Calculated properties

TiBiSc2O6 (titanium bismuth scandium oxide) (space group No. 146) was studied in PET-OMat-S (machine-learned potential), where its volume equals 12.7 A^3/atom.
AgAuBr2 (silver gold bromide) (space group No. 156) (under 2 GPa pressure) was studied in PBE+D3(BJ), where its volume equals 24.6 A^3/atom.
Within r²SCAN+rVV10, GaBN2 (space group No. 189) is found to have a volume of 11.2 A^3/atom.
Within PET-OMat-S (machine-learned potential), Zr2O3S (space group No. 25) is found to have a volume of 16.9 A^3/atom.
Within DFT-PBEsol, Sn2GeTe3 (space group No. 164) (biaxial ε∥ = -2%, (0001) plane) is found to have a volume of 28.6 A^3/atom.
Within DFT-r2SCAN, 211 MAX phase Cr2AlC (under 3 GPa pressure) is found to have a volume of 10.7 A^3/atom.
Rb4CuPBr3 (space group P-6m2) was studied in RPBE, where its volume equals 43.2 A^3/atom.
Within EAM (force field), the Fe-Co-Pd-Ni compound Fe2CoPd3Ni2 (space group No. 47) (biaxial ε∥ = -1.5%, (100) plane) is found to have a volume of 12.7 A^3/atom.
RuO4 (ruthenium oxide) (space group No. 15) (under 6 GPa pressure) was studied in r²SCAN+rVV10, where its volume equals 12.0 A^3/atom.
Within PBE+D3(BJ), GeSiBi2Cl2 (space group No. 25) is found to have a volume of 30.2 A^3/atom.
ZrMoN2 (zirconium molybdenum nitride) (space group No. 187) was studied in DFT-PBE, where its volume equals 11.2 A^3/atom.
ordered Hf0.75Ti0.25O2 (space group No. 25) was studied in SevenNet-0 (machine-learned potential), where its volume equals 11.1 A^3/atom.
Within DFT-PBEsol, LiAuF6 (lithium gold fluoride) (space group No. 148) (biaxial ε∥ = +0.8%, (0001) plane) is found to have a volume of 12.8 A^3/atom.
Within MACE-MPA-0 (machine-learned potential), AlInO2Se (space group No. 10) (under 10 GPa pressure) is found to have a volume of 14.0 A^3/atom.
Ga (space group No. 69) was studied in PBE+D3(BJ), where its volume equals 18.6 A^3/atom. When Ga (Cmcm) is measured, the volume is 18.63 Å³/atom (220 K, diffraction).
Within DFT (LDA), polar orthorhombic HfO2 (space group No. 29) (biaxial ε∥ = -1.5%, (001) plane) is found to have a volume of 10.4 A^3/atom. As measured, unstrained HfO2 (P21/c) has a volume of 11.53 Å³/atom (diffraction).